When CoPt3Ge4 (Pm) is calculated with SevenNet-l3i5 (machine-learned potential) (remark: without LO-TO splitting), the maximum zone-center phonon frequency (no LO-TO splitting) is 244 1/cm.

We ran DFT-PBEsol on monoclinic Al2GaP3 (Cc) and found that its density ρ is 2.946 g cm⁻³, its ⟨dNN⟩ is 2.362 Å, its unit cell dimension a is 6.688 Å, its lattice parameter b is 11.58 Å, its c-axis length is 6.688 Å and its angle β between the conventional lattice vectors a and c is 109.5 °.

When parkerite-type Pd3Bi2Se2 ((010)-plane biaxial strain: +1%) is calculated with MACE-MPA-0 (machine-learned potential), the volume per atom is 22.9 A^3/atom.

When cubic Li2WO4 (Fd-3m) ((001)-plane biaxial strain: +2.4%) is calculated with DFT-PBEsol, the volume per atom is 11.0 A^3/atom. Experimentally, unstrained Li2WO4 (C2/c) has a volume of 10.36 Å³/atom (diffraction).